CaBe11Se12 in P-31m by HSE06 → calculated band gap 0.98 eV
Bi12GeO20 in I23, (211) surface by r²SCAN+rVV10 → surface energy 0.79 J/m2
Ba4Sr5Cd3Mo4O24 in P-1 by r2SCAN → energy of formation -2.60 eV/atom
Zr2Re7N14 in C222_1 by PBEsol → calculated band gap 0.00 eV
Y3SiN4H in I4/mcm by r2SCAN → bulk modulus 172 GPa
CaIr2O4 in Fd-3m by r2SCAN → shear modulus 30 GPa, Young's modulus 85 GPa
CuGa2O4 in P4122 by HSE06 → calculated band gap 3.50 eV; vs observed: CuGa2O4 (amorphous): optical gap = 3.59 eV (film, as-deposited by RF sputtering, not crystallized, Tauc plot)
MnNiRh2Ga2 in Immm, (010) surface by r2SCAN → surface energy 1.70 J/m2
Al6AsP5 in Cm by r²SCAN+rVV10 → net moment 0.00 μB/atom
cinnabar-type mercuric telluride by r²SCAN+rVV10 → volume 30.8 Å³/atom; vs observed: HgTe (F-43m): volume = 34.01 Å³/atom (diffraction)
NaHg2AlO4 in P4_2/mcm by r2SCAN → energy of formation -1.47 eV/atom
Li4CaGd2Al2N6 in C2/m by HSE06 → calculated band gap 3.17 eV
ZrTiO4 in C2/c by HSE06 → calculated band gap 4.74 eV; vs observed: ZrTiO4 (alloy, Pbcn): band gap = 3.65 eV (diffuse reflectance at room temperature)
KSr4P2I3 in P-3m1, tellurium at the iodine position by the study of a defect (r²SCAN, against HSE06's band edges, with one trapped carrier's self-interaction removed) → peak energy of the acceptor's emission 1.65 eV, defect's formation energy in mid-gap, under the growth that favours it 0.14 eV
Mn2CoGa in Imm2 by r2SCAN → volume 13.1 Å³/atom
Bi2OS2 in P4/nmm by HSE06 → calculated band gap 1.28 eV; vs observed: optical gap = 0.99 eV (from a Tauc plot that assumes a direct transition, at an unstated temperature, by diffuse reflectance, on a powder)